We ran GGA-PBEsol on RbH (R3m) and found that its volume per atom is 25.8 Å^3/atom. In experiments on RbH (Fm-3m), the volume is 27.35 Å³/atom (298 K, diffraction).
When Al1 As1 Ga3 Sb3 (Cm) is calculated with PET-OMAD-S (machine-learned potential), the compression modulus is 52 GPa.
When Al1 As1 P1 Tl1 (Cm) (using the InAlPAs cell parameters) is calculated with evGW@r2SCAN, the calculated energy gap is 1.14 eV.
When PtTe (Cmcm) is calculated with r²SCAN, the density of electronic states g(E) within roughly 0.2 eV on either side of the Fermi level is 0.386 states/eV per atom, the average electron speed at the Fermi level is 8.549 10⁵ m/s, the direction-averaged Drude plasma frequency is 6.212 eV and the ρ × λ (directional average) is 12.52 10⁻¹⁶ Ω m².
We ran SOGGA11 on Fr2LuInI6 (Fm-3m) and found that its volume per atom is 64.4 Å^3/atom.
We ran PET-MAD-S 1.6 (machine-learned potential) on CaSc2O4 (Fd-3m) and found that its compression modulus is 137 GPa.
When As1 Cd1 Ge1 Sb1 (Cc) is calculated with PET-OMat-S (machine-learned potential), the lowest zone-center optical phonon frequency (negative if imaginary) is 35.46 cm⁻¹.
When A15 V3Si (Pm-3n) is calculated with GGA-PBEsol (remark: without LO-TO splitting), the highest optical phonon frequency at Γ is 353 cm⁻¹.
We ran HSE on P1 Ru1 Sc2 (Amm2) and found that its density of electronic states g(E) within roughly 0.2 eV on either side of the Fermi level is 0.455 states/eV per atom and its average electron speed at the Fermi level is 3.900 10⁵ m/s.
When S3 Se1 Sn2 (R3̄m) ((0001) plane strained biaxially by +2.4%, remaining dimensions unchanged) is calculated with SCAN+rVV10, the energy difference ΔE with respect to the unstrained lattice is 9.584 meV atom⁻¹ and the direction-averaged in-plane stress σ_ip (positive for tension) is 2.538 GPa.
When Mo2AlRh (Cmmm) is calculated with HSE, the calculated energy gap is 0.00 eV.
We ran PET-OMAD-S (machine-learned potential) on Pt1 Ru1 (P4/nmm) (remark: without LO-TO splitting) and found that its highest optical phonon frequency at Γ is 243 cm⁻¹.
We ran DD-r2SCANH on Br1 F2 Na1 (P6₃/mmc) and found that its calculated energy gap is 5.68 eV.
We ran GGA-PBEsol on Ag2 Ga2 S3 Te1 (C2) ((010) biaxial strain, ε = -1.5%) and found that its volume per atom is 22.7 Å^3/atom.
When PdO2 (P63mc) (+0.5% biaxial strain in the (0001) plane) is calculated with PET-OMat-S+D3(BJ) (machine-learned potential), the average lattice thermal conductivity at 300 K is 171.3 W/(m K), the phonon thermal conductivity κ_ph in the plane normal to c at 300 K is 255.1 W/(m K), the lattice contribution to the c-axis thermal conductivity at 300 K is 3.680 W/(m K) and the orientation-averaged phonon thermal conductivity at 300 K for isotopically pure material is 208.6 W/(m K).
We ran HSE on Be3 Hg3 S4 Se2 (P3m1) and found that its formation energy is -0.51 eV atom⁻¹.
We ran rVV10 on F2 N2 Zn1 (C2/m) (remark: doubtful) and found that its hole eff. mass (directional harmonic avg.) is 3.332 m₀.
We ran WC on Au1 Ta1 Zn2 (Fm3̄m) and found that its volume per atom is 15.4 Å^3/atom.
When As3 Ni4 Zn1 (P6̄m2) is calculated with PET-OMat-S (machine-learned potential), the lowest zone-center optical phonon frequency (negative if imaginary) is 78.09 cm⁻¹.
We ran r2SCAN+rVV10 on Pt3 S2 Se3 Te1 (Cm) and found that its density of electronic states g(E) within roughly 0.4 eV on either side of the Fermi level is 0.175 states/eV per atom.
When Ag2 Cu3 Ta1 (P4mm) (pressure: 8 GPa) is calculated with EAM (force field) (remark: doubtful: it relaxed to a cell whose proportions differ from the given one's by over 8%), the volume per atom is 13.9 Å^3/atom.
We ran HSE on NaTlCdS2 (C2/m) and found that its calculated energy gap is 1.92 eV.
When Cd4Zn2SeS3Te2 (C2) (-4.5% biaxial strain in the (001) plane, other dimensions held) is calculated with Stillinger-Weber (force field), the lowest zone-center optical phonon frequency (negative if imaginary) is 79.08 cm⁻¹.
We ran PBEsol+DMFT on Fe6 Ge2 Ni3 Si1 (Imm2) and found that its highest long-lived on-site d-electron moment in the paramagnetic (PM) phase is 2.410 μ_B and its maximum instantaneous local moment of a d shell is 2.649 μ_B.